DFT results

tetragonal In$_4$Pt$_4$Y (space group P4$_2$/nmc) was studied in r2SCAN, where its volume equals 22 Å3/atom.

Within r2SCAN, CsCl-type RuSi (space group Pm-3m) (NSP calculation) is found to have a volume of 12 Å3/atom.

FeIn8Ga7Sb16 (space group I-42m) was studied in r2SCAN+rVV10, where its volume equals 31 Å3/atom.

orthorhombic Pd$_5$Li$_2$Si (space group Pbam) was studied in r2SCAN, where its volume equals 13 Å3/atom.

Within r2SCAN, hexagonal CdS (space group P6$_3$mc) is found to have a volume of 25 Å3/atom. Experiment gives CdS (F-43m) a volume of 24.81 Å³/atom (diffraction).

orthorhombic SnLa$_2$O$_5$ (space group Pnma) was studied in r2SCAN, where its volume equals 16 Å3/atom.

Within r2SCAN+U, cubic VGdF$_6$ (space group Fm-3m) is found to have a volume of 18 Å3/atom.

Within r2SCAN+rVV10, Rb2TiO3 (space group Cmce) is found to have a volume of 19 Å3/atom.

HgGeS (space group Pmmn) was studied in r2SCAN+rVV10, where its volume equals 24 Å3/atom.

Within HSE06, orthorhombic TiBiO$_3$Br (space group Pnma) is found to have a volume of 19 Å3/atom.

Within r2SCAN+U, cubic Nb$_8$Co$_7$ZnSr$_{16}$O$_{48}$ (space group Fm-3m) is found to have a volume of 12 Å3/atom.

rhombohedral ScLi$_3$O$_3$ (space group R-3) was studied in r2SCAN, where its volume equals 10 Å3/atom.